DFT results

Al2CO (I-42d), F substituting for O, 1 in 8; DD-RSH-CAM; theoretical widest gap near the Fermi level: 2.464 eV; theoretical gap between filled and empty levels: 0.000 eV
alpha-strontium metasilicate (C2/c), Ni_{Si} defect (site 2 of 2), substituted fraction x = 1/6; HSE06; theoretical widest gap near the Fermi level: 2.561 eV; theoretical gap between filled and empty levels: 2.346 eV; net spin moment of the cell: 4 μB; largest spin moment on one atom: 2.111 μB
hexagonal Al1 B1 Ba1 F2 O3 (P-62c), Hg_{Al} defect, substituted fraction x = 1/6; r²SCAN; theoretical widest gap near the Fermi level: 4.236 eV; theoretical gap between filled and empty levels: 0.000 eV [expt.: undoped Al1 B1 Ba1 F2 O3 (P-62c): optical gap = 7.52 eV (UV absorption edge)]
Sr2SnO4 (P42/ncm), Se substituting for O (site 1 of 3), 1 in 16; GW (G0W0@PBEsol); theoretical widest gap near the Fermi level: 3.184 eV; theoretical gap between filled and empty levels: 3.184 eV [expt.: undoped Sr2SnO4 (Cmce): optical gap = 4.6 eV (roughly, at an unstated temperature, by optical absorption)]
AlSBr (C2/m), Mg substituting for Al, 1 in 12; DD-r2SCANH; theoretical widest gap near the Fermi level: 3.264 eV; theoretical gap between filled and empty levels: 2.374 eV; net spin moment of the cell: 1 μB; largest spin moment on one atom: 0.576 μB
YVO4 (C2/c); r2SCAN0; theoretical widest gap near the Fermi level: 5.393 eV; theoretical gap between filled and empty levels: 5.393 eV [expt.: YVO4 (I41/amd): band gap = 3.7 eV (host lattice of activated phosphor)]
orthorhombic Ba2 Bi2 O7 (Imma), As_{Bi} defect (site 1 of 2), substituted fraction x = 1/8; HSE06; theoretical widest gap near the Fermi level: 1.446 eV; theoretical gap between filled and empty levels: 1.446 eV
wurtz-stannite Cu2HgSiS4, Cr_{Si} defect, substituted fraction x = 1/4; r²SCAN; theoretical widest gap near the Fermi level: 0.481 eV; theoretical gap between filled and empty levels: 0.481 eV
CuSiO3 (Pmma), B substituting for Cu, 1 in 8; M06-2X (remark: not the ground state; doubtful); theoretical widest gap near the Fermi level: 4.895 eV; theoretical gap between filled and empty levels: 4.895 eV [expt.: undoped CuSiO3 (dehydrated dioptase, R-3): band gap = 3.52 eV (powder, 300 K, UV-VIS reflectance)]
triclinic Cl16 Cs6 Ir3 Na3 O2 (P1), near configuration; r2SCAN+D3(BJ); theoretical widest gap near the Fermi level: 0.686 eV; theoretical gap between filled and empty levels: 0.686 eV
tetragonal As2 Ba1 Ge2 (P42mc); r²SCAN; theoretical widest gap near the Fermi level: 0.428 eV; theoretical gap between filled and empty levels: 0.428 eV
trigonal Al1 As3 Ga5 P3 (P3m1); HSE06; theoretical widest gap near the Fermi level: 1.745 eV; theoretical gap between filled and empty levels: 1.745 eV
HP2-silicon(IV) sulfide; HSE06; theoretical widest gap near the Fermi level: 3.923 eV; theoretical gap between filled and empty levels: 3.923 eV
rhombohedral tellurium(VI) oxide (R-3c); HSE12s; theoretical widest gap near the Fermi level: 3.121 eV; theoretical gap between filled and empty levels: 3.121 eV [expt.: band gap = 3.25 eV (VF3-type rhombohedral (phase I, beta-TeO3), powder)]
tetragonal Mo1 O6 Sc2 (P42/mnm), neutral V_{Mo} defect, 36 atoms/cell; DD-r2SCANH; theoretical widest gap near the Fermi level: 2.875 eV; theoretical gap between filled and empty levels: 2.875 eV; net spin moment of the cell: 2 μB; largest spin moment on one atom: 0.843 μB
orthorhombic Mg1 O5 Sn2 (Cmc21), neutral V_{O} defect (site 3 of 5), 32 atoms/cell; RS-DDH; theoretical widest gap near the Fermi level: 3.182 eV; theoretical gap between filled and empty levels: 3.182 eV
HgZn7SeTe7 (Pm), neutral Zn vacancy (site 7 of 7), 32-atom cell; HSE06; theoretical widest gap near the Fermi level: 1.366 eV; theoretical gap between filled and empty levels: 0.000 eV
monoclinic Al2 N6 Sc3 Y1 (P2/m), neutral Y_{Sc} defect (site 2 of 2), 24 atoms/cell; r²SCAN; theoretical widest gap near the Fermi level: 0.683 eV; theoretical gap between filled and empty levels: 0.683 eV
monoclinic Ge7 Si5 (Pm), neutral Si_{Ge} defect (site 3 of 7), 24 atoms/cell; DD-RSH-CAM; theoretical widest gap near the Fermi level: 0.921 eV; theoretical gap between filled and empty levels: 0.921 eV
orthorhombic Mg1 Ni1 O2 (Pmmm), Cu_{Ni} defect, substituted fraction x = 1/8; HSE06 (remark: doubtful); theoretical widest gap near the Fermi level: 2.463 eV
monoclinic ordered Mg0.2Cd0.8Se0.4Te0.6 (Cm); DD-r2SCANH; theoretical widest gap near the Fermi level: 1.866 eV; theoretical gap between filled and empty levels: 1.866 eV
monoclinic Ba2 O3 Zn1 (C2/c), Cs_{Ba} defect (site 1 of 2), substituted fraction x = 1/8; vdW-DF2; theoretical widest gap near the Fermi level: 3.038 eV; theoretical gap between filled and empty levels: 0.000 eV
orthorhombic Cs2 Pd1 S2 (Immm), P_{S} defect, substituted fraction x = 1/14; PBE0; theoretical widest gap near the Fermi level: 1.972 eV; theoretical gap between filled and empty levels: 1.972 eV; net spin moment of the cell: 1 μB; largest spin moment on one atom: 0.287 μB
ZrCl2I2 (P2/c), Se substituting for Cl, 1 in 12; DD-r2SCANH (remark: doubtful); theoretical widest gap near the Fermi level: 2.291 eV